Computed values

Calculations on BiAuPo2 (R-3m, #166) with r2SCAN+rVV10 yield a volume of 30.2 Å^3/atom.

With r2SCAN meta-GGA, we obtain for TaCu2Li3O6 (C2/c, #15) a volume of 9.5 Å^3/atom.

Calculations on Cd2Au5K3 (Cmmm, #65) with r2SCAN meta-GGA yield a volume of 28.1 Å^3/atom.

Calculations on Al3CuPdCa (P-6m2, #187) (no spin) with r2SCAN+rVV10 yield a volume of 17.3 Å^3/atom.

Calculations on ordered Ta0.4Nb0.6 (Fmmm, #69) with r2SCAN meta-GGA yield a volume of 18.0 Å^3/atom.

Calculations on VScC2 (P63/mmc, #194) with r2SCAN meta-GGA yield a volume of 10.6 Å^3/atom.

With r2SCAN+rVV10, we obtain for Hg7Sb2 (R-3m, #166) a volume of 25.8 Å^3/atom.

With r2SCAN meta-GGA, we obtain for CuSi2P3 (Imm2, #44) a volume of 17.8 Å^3/atom.

Calculations on GaMg2BiTe2 (P63/mmc, #194) with rev-vdW-DF2 yield a volume of 34.7 Å^3/atom.

With r2SCAN meta-GGA, we obtain for CoNiSi4 (R-3m) a volume of 12.6 Å^3/atom.

Calculations on Pd5HgAs (P4/mmm) with r2SCAN meta-GGA yield a volume of 16.3 Å^3/atom.

Calculations on ScAuGe (P63mc) with r2SCAN meta-GGA yield a volume of 18.7 Å^3/atom. Measurements on it find a volume of 18.34 Å³/atom (diffraction).